At the DFT (PBEsol) level, Ni9P2Zn (P4/mmm) shows a ΔH_f of -0.31 eV per atom.

At the PBE0-1/3 level, Cd5SSe5Zn (P3m1) ((0001) biaxial strain, ε = -2%) shows a calculated smallest direct gap of 2.738 eV.

According to hybrid DFT (HSE06), Ag2GeO4Pb (I222) has a calculated energy band gap of 1.99 eV.

At the DFT (PBEsol) level, Br6HfHg3Se2 (P21/c) shows a conduction-band effective mass of 0.41 m_0.

According to hybrid DFT (HSE06), GePdS (Pca21) (under biaxial strain of +1.5% in the (010) plane, other dimensions fixed) has a mean NN distance of 2.362 angstrom, a minimum first-shell coordination distance d_min of Ge of 2.303 angstrom and a largest Ge–ligand distance in the first coordination shell of 2.502 angstrom.

At the DFT (PBEsol) level, Fe3Ta2Zr (P4/mmm) (under biaxial strain of +2.4% in the (001) plane, other dimensions fixed) shows a mean NN distance of 2.656 angstrom, a minimum first-shell coordination distance d_min of Fe of 2.614 angstrom and a largest Fe–ligand distance in the first coordination shell of 3.115 angstrom.

According to r²SCAN+rVV10, C8H32B6CrO2 (P21/c) (at 4.5 GPa) (remark: not the ground state; doubtful: the run may have ended in a false, metastable or unconverged electronic or spin state) has a volume per atom of 6.6 Å³ per atom. When C8H32B6CrO2 (P21/c) at ambient pressure is measured, the volume is 8.84 Å³/atom (193 K, diffraction).

At the MACE-MPA-0 (machine-learned potential) level, MnRu2Zn (R-3m) shows a Voigt–Reuss–Hill shear modulus of 87.93 GPa, a Young's modulus (Voigt–Reuss–Hill average) of 231.7 GPa, a frequency of the highest optical mode at Γ in the computed cell of 242.5 1/cm, a Voigt-Reuss-Hill Poisson ratio ν_VRH of 0.317, a speed of sound (longitudinal, polycrystalline) of 5.751 km s⁻¹ and an isotropic aggregate V_S of 2.974 km s⁻¹.

According to DFT (r2SCAN), OSn2 (P42/mnm) has a density of electronic states g(E) within roughly 0.2 eV on either side of the Fermi level of 0.410 states/eV per atom.

At the DFT (r2SCAN) level, CuAl2-type AgIn2 (under uniaxial strain of -0.75% in the [001] direction) shows a calculated density of 8.344 g cm⁻³, a mean NN distance of 2.924 angstrom, a largest Ag–ligand distance in the first coordination shell of 2.963 angstrom and a mean transverse normal strain of 0.255 %.

According to hybrid DFT (HSE06), CoIr7Ru4 (C2) (under uniaxial strain of -3.6% in the [010] direction) has a volume per atom of 13.2 Å³ per atom.

According to PBEsol+SOC, Ag2FeO6Se2 (R-3m) (remark: not the ground state) has a density of electronic states g(E) within roughly 0.4 eV on either side of the Fermi level of 0.274 states/eV per atom, a largest atomic spin magnetic moment of 3.577 Bohr magnetons and a maximum absolute local orbital moment of 0.017 Bohr magnetons.

At the DD-r²SCANH level, Cl6HgNa2Sn (R3) shows a calculated smallest direct gap of 3.596 eV.

According to DFT (PBEsol), CoMnV6 (Cmmm) (Cmmm ordering) has a ΔH_f of -0.17 eV per atom.

According to DFT (PBEsol), Ag2Te3 (Fdd2) has a density of electronic states g(E) within roughly 0.2 eV on either side of the Fermi level of 0.118 states/eV per atom.

According to AM05, barium chromate(V) (R-3m) has a net spin moment of 0.15 Bohr magnetons per atom.

According to AM05+U, AlEu2Zn7 (P-4m2) has a largest atomic spin magnetic moment of 6.738 Bohr magnetons.

According to EAM (force field), Ag6CoCu5 (Immm) has a Voigt–Reuss–Hill shear modulus of 36.70 GPa, a Young's modulus (Voigt–Reuss–Hill average) of 99.90 GPa, a Voigt-Reuss-Hill Poisson ratio ν_VRH of 0.361, a speed of sound (longitudinal, polycrystalline) of 4.198 km s⁻¹, an isotropic aggregate V_S of 1.958 km s⁻¹ and an elastic-constant Debye temperature T_D of 267.3 K.

At the DFT (PBEsol) level, lanthanum chromate(V) (C2/c) (remark: doubtful: it relaxed to a cell whose proportions differ from the given one's by over 8%) shows a net spin moment of 0.17 Bohr magnetons per atom.

At the DFT (PBEsol) level, CoO2Rh2Se2 (Imma) shows a volume per atom of 13.4 Å³ per atom.

According to rVV10, C26H17F2NO4 (P-1) (remark: without LO-TO splitting) has a highest-frequency Γ mode without LO–TO splitting of 3148 1/cm.

At the r²SCAN+D3(BJ) level, Br2C6F4 (P21/c) shows a volume per atom of 16.0 Å³ per atom.

According to hybrid DFT (HSE06), barium metasilicate (R-3m) ((0001) biaxial strain, ε = +0.75%) has a strain perpendicular to the (0001) plane of -0.149 %.

According to hybrid DFT (HSE06), GaNbPt6 (P4/mmm) has a calculated energy band gap of 0.00 eV.